DFT results

## zinc-blende ZnS
DFT-PBE results
V/N: 20.2 A^3/atom
measured: volume 19.09 Å³/atom (diffraction)

## Nb3W3Zn4 (Amm2)
PET-OMat-S (machine-learned potential) results
V/N: 15.9 A^3/atom

## YErV2O8 (I-4)
MACE-MPA-0+D3(BJ) (machine-learned potential) results
V/N: 12.0 A^3/atom

## CoAgCu2 (Cmmm)
DFT-PBE results
V/N: 13.3 A^3/atom